Simulation summary

| formula | symmetry | system | expt. | functional | remark | result |
|---|---|---|---|---|---|---|
| Cd5ZnSSe5 | R3, rhombohedral | - | - | DFT (PBEsol) | without LO-TO splitting | highest zone-center phonon 271 cm-1 |
| Si3Sb4 | P63/m | - | - | DFT (PBEsol) | doubtful | density of states within about 0.4 eV of the Fermi level 0.335 states/eV per atom |
| FeZn2 | Cmcm, orthorhombic | - | - | DFT (PBEsol) | - | calculated band gap 0.0 eV |
| Mg2SnHg3Se3Te3 | Cm, monoclinic | - | - | PET-MAD-S 1.6 (machine-learned potential) | - | formation energy -0.6 eV/atom |
| Cs2SrF4 | I4/mmm, tetragonal | -1% biaxial strain in the (001) plane | - | HISS+SOC | without LO-TO splitting | highest zone-center phonon 388 cm-1 |
| MgNb2O6 (magnesium niobate) | Pbcn, orthorhombic | - | optical gap 4.2 eV (single crystal, 15 K, optical absorption edge) | DD-RSH-CAM | - | calculated band gap 6.4 eV |
| Y3As2 | R-3m, rhombohedral | - | - | r2SCAN meta-GGA | - | lowest optical phonon at the zone centre (negative if imaginary) 77.50 cm⁻¹ |
| GaAl2In2BAs6 | Cm | - | - | HSE06 hybrid DFT | - | formation energy -0.3 eV/atom |
| Hg3S2Se | P-4m2, tetragonal | - | - | DFT (PBEsol) | - | bulk modulus 57 GPa |
| CrB-type YGe | Cmcm | -3.6% uniaxial strain along [100], other dimensions held | unstrained YGe (Cmcm): band gap 0 eV (metallic, no gap) | r2SCAN meta-GGA | - | calculated band gap 0.0 eV |
| TiS (titanium monosulfide) | P63/mmc, hexagonal | -1.2% uniaxial strain along [1-100] | - | vdW-DF2 | - | density of states within about 0.2 eV of the Fermi level 0.826 states/eV per atom; mean Fermi velocity 2.350 10⁵ m/s; energy relative to the unstrained cell 0.684 meV/atom; uniaxial stress, positive in tension -1.296 GPa |
| KAuICl | R3m, rhombohedral | - | - | DD-RSH-CAM | - | calculated smallest direct gap 6.463 eV |
| Zr3Nb2MoN6 | P3m1, trigonal | - | - | vdW-DF2 | - | density of states within about 0.4 eV of the Fermi level 0.460 states/eV per atom |
| Si2Se3 | R-3m | - | - | mBEEF | doubtful: it includes the strain energy of another functional's geometry | formation energy -0.1 eV/atom |
| Hf2GeN4 | I-42d | +2.4% uniaxial strain along [001], other dimensions held | - | r2SCAN meta-GGA | - | mean distance to the nearest neighbour 1.920 Å; shortest distance from N to its first shell of neighbours 1.860 Å; longest distance from N to its first shell of neighbours 2.174 Å |
| HfW3Se7Te | P3m1, trigonal | - | - | r2SCAN+D3(BJ) | without LO-TO splitting | highest zone-center phonon 296 cm-1 |
| Cr3Si-type Ti3Pt | - | - | volume 15.91 Å³/atom (diffraction) | HISS | - | volume 16 Å³/atom |
| TiCuGaAl | Pmmm, orthorhombic | on the lattice of HfCuGaAl | - | r2SCAN meta-GGA | - | mean distance to the nearest neighbour 2.780 Å; mean distance from the Ti site to its 12 nearest neighbours 2.809 Å |
| NbSnS2Se2 | P-3m1, trigonal | - | - | PBEsol+DMFT | - | largest lasting moment of a d shell in the paramagnet 0.198 μB; largest instantaneous moment of a d shell 1.711 μB; mass enhancement of the quasiparticles 1.153 |
| Y3Ag2Ga | P4/mmm, tetragonal | - | - | DFT (PBEsol) | - | elastic constant C33 105.7 GPa; elastic constant C44 41.28 GPa; Poisson's ratio (Hill average) 0.310; longitudinal speed of sound in a polycrystal 4.173 km/s; transverse speed of sound in a polycrystal 2.188 km/s; elastic Debye temperature 257.5 K |
| Al2InP3 | P6322, hexagonal | - | - | vdW-DF3-opt2 | - | volume 18 Å³/atom |
| Al5As4Sb | I-4 | +0.8% uniaxial strain along [001] | - | r2SCAN meta-GGA | - | lattice constant a 9.106 Å; lattice constant c 5.824 Å; density 3.826 g/cm³; mean distance to the nearest neighbour 2.482 Å; shortest distance from As to its first shell of neighbours 2.463 Å; longest distance from As to its first shell of neighbours 2.476 Å |
| Al5P3As2 | R3m, rhombohedral | -2.4% biaxial strain in the (0001) plane | - | SCAN0 | - | calculated band gap 2.7 eV |
| SnGeS4 | P-42c, tetragonal | on the lattice of SnGeSe4 | - | DFT (PBEsol) | - | mean distance to the nearest neighbour 2.288 Å; mean distance from the S site to its 2 nearest neighbours 2.356 Å |